DFT-PBE gives CaNa2OF2 (space group P4/mmm) (uniaxially strained by -0.5% along [001]) a ΔE vs. the undeformed cell of 0.157 meV atom⁻¹ and a uniaxial stress (+ tensile, − compressive) of -0.676 GPa. PET-OMAD-S (machine-learned potential) predicts that HgCdS2 (space group P3m1) has a lowest optical phonon frequency at Γ (imaginary shown as negative) of 28.79 cm^-1. MACE-MPA-0 (machine-learned potential) predicts that Bi2Mn3Cr3 (space group P-6m2) has an atomic volume of 16.7 Å³/atom. DFT-PBE predicts that Ga5AlN6 (space group P31m) (+2% uniaxial strain along [11-20], other dimensions held) has a mean NN distance of 1.951 Å, a d_min(Al–first shell) of 1.915 Å and a maximum first-shell bond length around aluminum of 1.925 Å. DFT-PBE predicts that Sn2GeC (space group P-4m2) (under an applied pressure of 4 GPa) has a theoretical band gap of 0.00 eV. EAM (force field) predicts that hexagonal close-packed Ru (-1.2% (11-20) biaxial strain) has a lowest optical phonon frequency at Γ (imaginary shown as negative) of 135.5 cm^-1. PET-OMat-S (machine-learned potential) predicts that TiMg (space group R-3m) (remark: without LO-TO splitting) has a highest optical phonon frequency at Γ of 250 cm^-1. EAM (force field) predicts that B2 AlNi has an elastic modulus C11 of 114.1 GPa, an elastic modulus C12 of 95.90 GPa, an elastic modulus C13 of 95.31 GPa, an elastic modulus C33 of 75.04 GPa and an elastic modulus C44 of 64.42 GPa. When it is measured, the C11 is 212 GPa (B2, single crystal, 298 K), the C12 is 143 GPa (B2, single crystal, 298 K) and the C44 is 113 GPa (β2 (CsCl type), single crystal, 298 K). DFT-PBE predicts that L12 Ir3Hf has an elastic modulus C44 of 207.8 GPa, a Poisson's ratio (Hill) of 0.266, a speed of sound (longitudinal, polycrystalline) of 4.929 km/s, a shear sound speed (polycrystalline) of 2.781 km/s and a Debye temperature (elastic) of 368.9 K. DFT-PBEsol gives B2 TiZn (space group Pm-3m) a ρ of 6.302 g/cm³, a mean NN distance of 2.686 Å, a lattice constant a of 3.102 Å and a Ti-site bond length averaged over the 8 nearest neighbours of 2.686 Å. In experiments on it, a = 3.146 Å (B2 (CsCl type)). PBE+D3(BJ) gives CsIF2 (space group R-3m) an atomic volume of 27.8 Å³/atom. DFT-PBEsol gives a nanosheet of MoWSe4 (+0.5% in-plane biaxial strain) (remark: doubtful) a conduction-band effective mass of 0.45 m_e. HSE06@PBE predicts that NbNaO3 (space group Amm2) has a theoretical smallest valence-to-conduction band gap at the same k-point of 4.827 eV. As measured, NbNaO3 (Pbcm) has a smallest direct gap of 4.45 eV (295 K, spectroscopic ellipsometry). DFT (LDA) predicts that GeSi2N4 (space group Cc) (uniaxially strained by +1% along [010]) has a conduction-band effective mass of 0.57 m_e. DFT-PBEsol gives Ge4SSeTe2 (space group Pm) (-1% (010) biaxial strain) (remark: doubtful: the gap is so narrow that the bands may be crossed or inverted) a theoretical band gap of 0.09 eV. GFN1-xTB (tight binding) predicts that ZrSi5N8 (space group Pm) has a theoretical smallest valence-to-conduction band gap at the same k-point of 1.600 eV.